zinc-blende AlAs (F-43m), -0.8% biaxial strain in the (110) plane; RPBE; cell volume per atom 24.1 Å^3/atom; vs measured: unstrained AlAs (F-43m): volume 22.67 Å³/atom (diffraction)
Hg6SSe2Te3 (P3m1, no. 156); PBEsol; cell volume per atom 31.1 Å^3/atom
CuPt-ordered GaAlAs2 (R3m), -0.75% uniaxial strain along [0001]; PBE; cell volume per atom 23.6 Å^3/atom
elpasolite Cs2NaBiBr6; SCAN; cell volume per atom 37.2 Å^3/atom
ruthenium cobalt platinum silicide RuCoPtSi6 (P3m1, no. 156); PBEsol; cell volume per atom 14.4 Å^3/atom
full-Heusler MnCu2In; MACE-MPA-0 (machine-learned potential); cell volume per atom 15.1 Å^3/atom; vs measured: volume 14.80 Å³/atom (diffraction)
cobalt nickel antimonide CoNiSb2 (P4mm, no. 99); PBE; cell volume per atom 17.3 Å^3/atom
intermetallic KGaHg2 (F-43m, no. 216); PBEsol (remark: doubtful); cell volume per atom 24.7 Å^3/atom
sodium cobalt oxide NaCoO2 (Pmmn, no. 59); PBEsol; cell volume per atom 9.6 Å^3/atom
Be5Zr (P6/mmm); PET-OMAD-S (machine-learned potential); cell volume per atom 10.2 Å^3/atom
lithium fluoride LiF (Fm-3m, no. 225); PBE; cell volume per atom 8.4 Å^3/atom; vs measured: volume 8.17 Å³/atom (diffraction)
L12 ZrRh3 (Pm-3m, no. 221); PBEsol; cell volume per atom 14.9 Å^3/atom; vs measured: volume 14.68 Å³/atom (diffraction)
indium aluminum oxide InAlO3 (Imma, no. 74); PBE; cell volume per atom 10.3 Å^3/atom
intermetallic Pd2Au2In3Sn (Amm2, no. 38); MACE-MPA-0 (machine-learned potential); cell volume per atom 20.5 Å^3/atom
silver tin phosphide Ag3SnP7 (P2_1/m, no. 11), +3% equibiaxial strain in (001); r2SCAN; cell volume per atom 21.0 Å^3/atom; vs measured: unstrained Ag3SnP7 (P21/m): volume 19.82 Å³/atom (diffraction)
cadmium zinc selenide Cd5ZnSe6 (C2/m, no. 12); r2SCAN; cell volume per atom 22.8 Å^3/atom